First-principles data

* ordered SnZrSe₃.₅Te₀.₅ [Pm, no. 6]: DFT (LDA) average DOS within approximately ±0.4 eV of the Fermi level 0.320 states/eV per atom
* InAlAs2 [P3m1], on the lattice of GaAlAs2: DFT-HSE06 calculated direct band gap 1.502 eV
* SrAuO2 [C2/m]: DFT-PBEsol electron effective mass 0.49 m₀
* NaLiGeTeO₆ [R3, no. 146], in the unit cell of NaLiTiTeO₆: DFT-HSE06 nearest-neighbor distance averaged over all atoms 1.957 Å, mean bond length between the Ge site and its 6 nearest neighbours 1.926 Å
* EuZnIn [Imm2, no. 44], +1.6% biaxial (001) strain at constant perpendicular cell length: DFT-HSE06 calculated energy gap 0.00 eV
* ordered Sn₀.₃₇₅Ge₀.₃₁₂₅Si₀.₃₁₂₅ [P3m1, no. 156], +2% (0001) biaxial strain: DFT-r2SCAN a-axis length 4.276 Å, lattice constant c 27.38 Å, crystal density 4.656 g cm⁻³, nearest-neighbor distance averaged over all atoms 2.553 Å, shortest Si–neighbor distance in the first coordination shell 2.380 Å, longest Si–neighbour distance in the first coordination sphere 2.629 Å
* HgZn₅Se₂Te₄ [P3m1, no. 156]: DFT-PBEsol formation energy from the elements -0.40 eV per atom
* Cu2Al9 [P21/c]: DFT-r2SCAN shortest Al–neighbor distance in the first coordination shell 2.461 Å, longest Al–neighbour distance in the first coordination sphere 3.141 Å
* C₃H₃BrN₂O₃ [P2₁/m, no. 11], -1% (001) biaxial strain: r2SCAN+D3(BJ) (remark: doubtful) orientationally averaged effective hole mass (harmonic average) 2.728 m₀
* C₆H₃I₂NSe₃ [P1̄, no. 2], uniaxial strain ε = +3% along [010]: r2SCAN+D3(BJ) strain energy per atom 0.432 meV per atom, uniaxial tensile stress (negative in compression) 0.262 GPa
* TiPd₃ [Pmmn, no. 59], +3% (001) biaxial strain: DFT-r2SCAN volume 15.3 Å³/atom [expt.: unstrained TiPd3 (Pm-3m): volume 13.94 Å³/atom (diffraction)]
* AuCuIn2Bi4 [P3m1]: DFT-r2SCAN (remark: doubtful) average DOS within approximately ±0.2 eV of the Fermi level 0.466 states/eV per atom
* ordered BeZnS₀.₅Te₁.₅ [R3m, no. 160]: revM11 calculated energy gap 6.84 eV
* SrO₄ [P2/m, no. 10], in the unit cell of CaO₄: r2SCAN-L power reflection coefficient at 589 nm 4.617 %, n at 589 nm 0.657, extinction coefficient at 589 nm 0.096, n at 193 nm 1.889, extinction coefficient at 193 nm 0.376
* MoCo₇ [P6̄m2, no. 187]: EAM (force field) stiffness matrix element C11 168.3 GPa, stiffness matrix element C12 219.8 GPa, stiffness matrix element C13 106.8 GPa, stiffness matrix element C33 324.8 GPa, stiffness matrix element C44 49.77 GPa
* Ti2InAl [P4/mmm], +1.6% biaxial strain in the (100) plane: MACE-MPA-0 (machine-learned potential) volume 17.9 Å³/atom